MgFeClI$_{2}$Br, free-standing 2D crystal | HSE (remark: doubtful) | calculated band-gap energy: 2.49 eV
ordered BiSbSe$_{1.5}$Te$_{1.5}$ (space group Cm, #8) | HSE06@PBE | calculated band-gap energy: 0.25 eV
TiGeO$_{4}$ (space group Cmmm, #65) | HSE06+D3(BJ) | calculated band-gap energy: 2.92 eV
Y2PtZn (space group P4/mmm) | LDA | calculated band-gap energy: 0.00 eV
Hf2PSeSCl, sheet | GGA-PBE | calculated band-gap energy: 0.26 eV
Al3GaC2O2 (space group Pm) | r2SCAN+D3(BJ) | calculated band-gap energy: 0.00 eV
Rb2Cs2Se3S3 (space group Cm), (010) surface, 8.0 Å film | LDA | calculated band-gap energy: 1.06 eV
2H-CuAlO2 (space group P63/mmc), (11-20) surface, 5.7 Å film | WC | calculated band-gap energy: 1.66 eV
IrRhZnGe (space group F-43m), (110) surface, 4.3 Å film | PW91 | calculated band-gap energy: 0.00 eV
Y$_{2}$Sc$_{3}$N$_{5}$ (space group C2/m, #12), (100) surface plane, 19.1 Å slab | GGA-PBE (remark: doubtful: the gap is so narrow that the bands may be crossed or inverted) | calculated band-gap energy: 0.06 eV
α-germanium monoselenide, free-standing 2D crystal, 2-layer | PBE0@PBE | calculated band-gap energy: 2.09 eV; vs expt.: GeSe (Pnma): band gap 1.26 eV (nanostructure, 4 layers, diffuse reflectance)
calcium tungsten oxide (space group I4$_{1}$/a, #88) | HSE06@PBE | calculated band-gap energy: 5.84 eV
cesium hexachlorotellurate (space group Fm-3m, #225), (111) surface plane, 11.6 Å slab | HSE06@PBE | calculated band-gap energy: 3.28 eV; vs expt.: bulk Cs2TeCl6 (Fm-3m): optical gap 2.51 eV (powder, optical absorption edge)
ordered LuSi$_{2}$Ta$_{0.5}$Nb$_{0.5}$O$_{8}$ (space group P-4m2, #115) | HSE | calculated band-gap energy: 4.36 eV
HfSSe (space group P2/m, #10), free-standing 2D crystal, 1 monolayer | LDA | calculated band-gap energy: 0.56 eV
CoNiGeSi (space group P2$_{1}$/m, #11), (001) surface plane, 11.7 Å slab | r²SCAN | calculated band-gap energy: 0.00 eV
zinc-blende aluminum arsenide (space group F-43m, #216), (110) surface plane, 4.1 Å slab | r²SCAN | calculated band-gap energy: 2.36 eV; vs expt.: bulk AlAs (F-43m): band gap 2.16 eV (298 K)
ordered ReW$_{0.5}$Mo$_{0.5}$O$_{6}$ (space group P4mm, #99) | r²SCAN | calculated band-gap energy: 0.00 eV
Ga$_{2}$AsN (space group Cm, #8), (010) surface plane, 5.3 Å slab | HSE06@PBE | calculated band-gap energy: 2.04 eV
alpha-Ga2O3 (space group R-3c) | HSE | calculated band-gap energy: 4.14 eV; vs expt.: band gap 5.1 eV (α, corundum)
InBNSb (space group R3m, #160), (11-20) surface plane, 5.4 Å slab | r²SCAN | calculated band-gap energy: 0.00 eV
LaSiGeNbO8 (space group I-4m2) | HSEsol | calculated band-gap energy: 4.00 eV
SiSn (space group Cm) | r²SCAN (remark: doubtful: so small a gap may close between the k-points) | calculated band-gap energy: 0.06 eV
B$_{6}$N$_{3}$As$_{2}$P (space group P31m, #157) | LDA | calculated band-gap energy: 0.19 eV
ZrVP (space group Pnma), (001) surface, 3.9 Å film | GGA-PBEsol | calculated band-gap energy: 0.00 eV
Sn2Sb2SeTe4 (space group Cm), (010) surface, 6.1 Å film | GGA-PBE | calculated band-gap energy: 0.51 eV
wurtzite cadmium sulphide, (10-10) surface plane, 10.7 Å slab | r²SCAN | calculated band-gap energy: 1.87 eV; vs expt.: bulk CdS (P63mc): band gap 2.5 eV (298 K)
HfZrTaSe$_{6}$ (space group Cm, #8), free-standing 2D crystal, 2-layer | PBE+D3(BJ) | calculated band-gap energy: 0.00 eV
ordered Cd$_{0.5}$Hg$_{0.5}$Te (space group Pmc2$_{1}$, #26), (110) surface plane, 11.9 Å slab | HSE | calculated band-gap energy: 1.42 eV
rutile germania | r²SCAN | calculated band-gap energy: 2.52 eV; vs expt.: band gap 4.68 eV (rutile)
Hf$_{4}$PtCd (space group C2/m, #12), (100) surface plane, 17.3 Å slab | GGA-PBEsol | calculated band-gap energy: 0.00 eV
SiGeAs$_{2}$O (space group P2$_{1}$, #4) | GGA-PBE | calculated band-gap energy: 0.69 eV